formula, symmetry, system, functional, remark, V/N [Å³/atom], measured
ZnGeTe2, "P4/mmm, tetragonal", -, r²SCAN, -, 24.9, -
Mg2SnO4, I-42d, -, r²SCAN, -, 13.2, -
Ba2SrAu3In9, "Fmm2, orthorhombic", -, PBEsol, -, 26.6, -
chalcopyrite MgGeAs2, -, -, MACE-MPA-0 (machine-learned potential), -, 25.6, -
In4GaB2P7, "Imm2, orthorhombic", +3% (010) biaxial strain, r²SCAN, -, 21.2, -
Co2RhNi2Al5, "P4mm, tetragonal", -, r²SCAN, doubtful, 12.0, -
Cu2ZnTiSe4, "I-42m, tetragonal", -, r²SCAN, -, 22.0, -
Pb5Ge3O8, "I4mm, tetragonal", -, SevenNet-0 (machine-learned potential), -, 18.9, -
Ba3N2, "P-3m1, trigonal", -, PET-OMat-S (machine-learned potential), -, 31.8, -
Zr2PdCu, P4/mmm, +2% uniaxial strain along [110], PET-OMAD-S (machine-learned potential), doubtful: it relaxed to a cell whose proportions differ from the given one's by over 8%, 17.4, -
Co3Ni, "P-6m2, hexagonal", P = 4 GPa, EAM (force field), -, 10.8, -
La3FeAl2O9, "Cmmm, orthorhombic", under uniaxial strain of +1.6% in the [010] direction, r²SCAN, -, 11.3, -
CsIBr, "Cm, monoclinic", ordered Cm structure with 25% unlike-atom pairs, r²SCAN, -, 52.9, -
Sn2CoN2, "I4/mmm, tetragonal", -, MACE-MPA-0 (machine-learned potential), doubtful: it relaxed to a cell whose proportions differ from the given one's by over 8%, 13.3, -
PbTe, "P6_3/mmc, hexagonal", under uniaxial strain of -2% in the [0001] direction, r²SCAN, -, 35.3, "unstrained PbTe (Fm-3m): volume = 33.61 Å³/atom (298 K, diffraction)"
BaIn, P-1, -, r²SCAN, -, 38.5, -
Au2CdGeS4, "I-42m, tetragonal", -, r²SCAN, -, 22.6, -
Sr3NiN3, Cmcm, -, N12, -, 17.3, -
Zr2Mn6B, "Fm-3m, cubic", -, SevenNet-0 (machine-learned potential), -, 13.1, -
Ti4Te5S, "C2/m, monoclinic", -, PET-MAD-S 1.6 (machine-learned potential), -, 23.7, -
In2PSb, "Pmc2_1, orthorhombic", -, PET-MAD-S 1.6 (machine-learned potential), -, 30.0, -
BeHgSiSe4, I-4, -, PBEsol+D3(BJ), -, 22.0, -
BiF3, "Fm-3m, cubic", -, PET-OMAD-S (machine-learned potential), -, 11.5, "volume = 12.09 Å³/atom (295 K, diffraction)"
MgLaLuO4, Aem2, at 6 GPa, SevenNet-l3i5+D3(BJ) (machine-learned potential), -, 12.2, -